compound, space group, system, method, remark, result, experiment
ScIn₃GaN₅, "R3m, #160", -, PET-OMat-S (machine-learned potential), -, elastic constant C44 45.03 GPa; Poisson's ratio (Hill average) 0.308; longitudinal speed of sound in a polycrystal 5.887 km/s; transverse speed of sound in a polycrystal 3.102 km/s; elastic Debye temperature 419.2 K, -
Mg₃Nb₂, "R-3m, #166", -, r²SCAN, -, formation energy 0.21 eV per atom, -
alpha-Ge₃N₄, -, -, r²SCAN, -, static dielectric constant 9.2, Ge3N4 (phase not stated): static permittivity = 6.5 (film)
Sr₃CaRu₄P₄, "I4mm, #107", -, HSE06, -, density of states within about 0.4 eV of the Fermi level 0.395 states/eV per atom, -
CaInLiS3, C2/m, -, AM05, -, computed band gap 1.50 eV, -
KHf₂N₃, "P-3m1, #164", -, GGA-PBEsol, -, formation energy -1.55 eV per atom, -
HfSnS₄, "P3m1, #156", +1.5% uniaxial strain parallel to [1-100], PET-OMat-S+D3(BJ) (machine-learned potential), -, "energy relative to the unstrained cell 1.978 meV/atom; uniaxial stress, positive in tension 1.885 GPa", -
Ba₄Tl₃InSb₄, "Cm, #8", -, GGA-PBEsol, -, volume 36.9 Å³ per atom, -
Sc4Cu3Ag, Im-3m, -, GGA-PBEsol, -, longitudinal speed of sound in a polycrystal 5.103 km/s; transverse speed of sound in a polycrystal 2.634 km/s; elastic Debye temperature 339.1 K, -
Y2NiZnSi2, Pmm2, -, GGA-PBEsol, -, bulk modulus 99 GPa, -
PdCuAl₂, "Fm-3m, #225", -, GGA-PBEsol, -, "density of states within about 0.2 eV of the Fermi level 0.205 states/eV per atom; mean Fermi velocity 11.95 10⁵ m/s; Drude plasma energy (mean over directions) 7.551 eV; resistivity times mean free path, ρλ (mean over directions) 10.22 10⁻¹⁶ Ω m²", -
NiAs-type SnCu, P63/mmc, -, BEEF-vdW, without LO-TO splitting, highest zone-center phonon frequency 205 cm⁻¹, -
TiSi₂C₃, "P3m1, #156", -, PBEsol on HSE06 bands with spin–orbit coupling, doubtful, electron mobility at 300 K (mean over directions) 121.4 cm²/(V s); electron mobility at 300 K (in the basal plane) 181.4 cm²/(V s); electron mobility at 300 K (along c) 1.501 cm²/(V s), -
SnTaAsO₆, "P312, #149", -, MACE-MPA-0 (machine-learned potential), -, volume 12.4 Å³ per atom, -
Ti₃GaC, "Pm-3m, #221", -, PET-OMat-S (machine-learned potential), -, bulk modulus 149 GPa, -
ordered Ni₅Si₀.₅Ge₀.₅, "P-1, #2", -, HSE06, -, density of states within about 0.4 eV of the Fermi level 0.309 states/eV per atom; spin polarisation near the Fermi level -16.39 %; largest spin moment on one atom 0.998 μB, -
InAl₃P₃N, "P3m1, #156", -, GFN1-xTB (tight binding), -, lowest optical phonon at the zone centre (negative if imaginary) 41.94 cm⁻¹, -
InGa3Al4As8, R3m, -, GFN1-xTB (tight binding), -, volume 22.9 Å³ per atom, -
IrSiSe, P21/c, -, HSE06, -, computed band gap 1.65 eV, -
wurtzite BP, -, +2% uniaxial strain parallel to [11-20], GGA-PBEsol, -, lowest optical phonon at the zone centre (negative if imaginary) 207.6 cm⁻¹; mean lattice thermal conductivity at 300 K 382.4 W/(m K); lattice thermal conductivity across the c axis at 300 K 401.9 W/(m K); lattice thermal conductivity along the c axis at 300 K 343.4 W/(m K); mean lattice thermal conductivity at 300 K with a single isotope of each element 413.7 W/(m K), "unstrained BP (F-43m): thermal conductivity = 490 W/(m K) (295 K, time-domain thermoreflectance), thermal conductivity = 350 W/(m K) (300 K), thermal conductivity = 540 W/(m K)"
ZrVC, "C2/m, #12", -, LDA, -, density of states within about 0.2 eV of the Fermi level 0.771 states/eV per atom, -
Cu2ZnSnS4, P-42m, -, HSEsol, -, computed smallest direct gap 1.180 eV, -
Sb3S2, R-3m, -, HSE06, without LO-TO splitting, highest zone-center phonon frequency 222 cm⁻¹, -
Rh₃In₄, "R-3m, #166", -, OFR2, doubtful: it includes the strain energy of another functional's geometry, formation energy -0.43 eV per atom, -
Mg₅Au, "P4/mmm, #123", -, MACE-MPA-0 (machine-learned potential), -, lowest optical phonon at the zone centre (negative if imaginary) 70.67 cm⁻¹, -
columbite-type SnO₂, -, -, LDA, -, mean electronic relative permittivity 4.517; long-wavelength refractive index (mean over directions) 2.125, "SnO2 (P42/mnm): electronic permittivity = 4.05 (average over crystal directions); SnO2 (tetragonal, P42/mnm): refractive index = 1.997 (293 K)"
AgCu₂Al, "I-4m2, #119", -, LDA, -, formation energy -0.12 eV per atom, -
CuScSe₂, "P3m1, #156", -, HSE06, without LO-TO splitting, highest zone-center phonon frequency 344 cm⁻¹, -
MoW₃Ir₂Cu₂, "C222, #21", -, MACE-MPA-0 (machine-learned potential), -, volume 14.5 Å³ per atom, -
Ba₂CrNbO₆, "Fm-3m, #225", -, rev-vdW-DF2, not the ground state; doubtful: it includes the strain energy of another functional's geometry, formation energy -2.98 eV per atom, -
PdPtAuCu₂, "Cm, #8", under an applied pressure of 10 GPa, GGA-PBEsol, -, density of states within about 0.2 eV of the Fermi level 0.442 states/eV per atom, -
CdZn5STe4Se, Cm, -, Stillinger-Weber (force field), -, volume 26.8 Å³ per atom, -